alpha-AuSe: theory against experiment

Volume. Experiment gives 23.11 Å³/atom (diffraction). Calculations give 23.86 Å³/atom with r²SCAN+D4, 23.49 Å³/atom with r²SCAN+rVV10, 23.68 Å³/atom with rev-vdW-DF2, 23.03 Å³/atom with PBE+D3(BJ) and 23.6 Å³/atom with optB86b-vdW.